Simulation summary

(10-10) trigonal Pb<sub>3</sub>STe<sub>2</sub> surface [P-3m1, trigonal], 3.9 Å film by HSE03 -> ionization energy 4.4 eV
monoclinic MoTiTe<sub>4</sub> [C2/m, monoclinic] by DFT (LDA) (remark: doubtful: it includes the strain energy of another functional's geometry) -> formation energy -0.4 eV per atom
rhombohedral Al<sub>4</sub>Ga<sub>3</sub>P<sub>7</sub> [R3m, rhombohedral], zinc dopant on a gallium site (site 3 of 3), 1 in 9 by DFT (LDA) (remark: doubtful: it includes the strain energy of another functional's geometry) -> substitution energy 1.3 eV
(11-20) trigonal Cu<sub>2</sub>CoRu surface [P3m1, trigonal], 5.1 Å film by DFT-PBEsol -> mean distance to the nearest neighbour 2.402 Å, distance between the film's outermost nuclei 3.686 Å, shortest distance between two atoms 2.340 Å
rhombohedral TiHfNi<sub>2</sub>O<sub>6</sub> [R3, rhombohedral] by DFT-PBE (remark: doubtful) -> largest spin moment on one atom 1.544 μB
orthorhombic Ta<sub>2</sub>O<sub>5</sub> [Cmmm, orthorhombic] by DFT-PBEsol -> calculated band gap 2.1 eV; vs expt.: Ta2O5 (phase not stated): band gap 4.2 eV (300 K)
(010) orthorhombic ordered Zr<sub>0.25</sub>Hf<sub>0.75</sub>O<sub>2</sub> surface [Cmmm, orthorhombic], 10.4 Å film by DFT-PBE -> electron affinity 4.2 eV
tetragonal Ca<sub>3</sub>BN<sub>3</sub> [P4/mmm, tetragonal] by DFT-PBE -> volume 15 Å³ per atom; vs expt.: volume 14.78 Å³/atom (diffraction)
(10-10) hexagonal GaTi<sub>2</sub> surface [P6<sub>3</sub>/mmc, hexagonal], 15.5 Å film by vdW-DF-C09 (remark: doubtful: it includes the strain energy of another functional's geometry) -> surface energy 2.6 J/m²
trigonal In<sub>2</sub>AlSc<sub>3</sub>N<sub>6</sub> [P31m, trigonal] by DFT-r2SCAN -> lattice constant a 6.031 Å, lattice constant c 5.297 Å
trigonal ordered Sn<sub>0.25</sub>Si<sub>0.25</sub>Ge<sub>0.5</sub> [P3m1, trigonal], neutral vacant tin site (site 3 of 3), 36-atom cell, from the pure elements by DFT-PBE (remark: doubtful) -> formation energy 1.8 eV
(11-20) rhombohedral SnGeSTe surface [R3m, rhombohedral], 8.2 Å film by DFT-HSE06 -> ionization energy 4.9 eV
(010) orthorhombic BiCuS<sub>2</sub> surface [Pnma, orthorhombic], 3.9 Å film by DFT-PBEsol -> electron affinity 4.1 eV
(010) monoclinic Ga<sub>2</sub>S<sub>3</sub> surface, 6.6 Å film by DFT-PBE -> electron affinity 4.1 eV
monoclinic Sc<sub>2</sub>GeSiO<sub>7</sub> [Cm, monoclinic] by SevenNet-l3i5 (machine-learned potential) -> volume 12 Å³ per atom
Li3InGa [R3m], (11-20) surface, 4.6 Å film by RPBE (remark: doubtful) -> density of states within about 0.2 eV of the Fermi level 0.371 states/eV per atom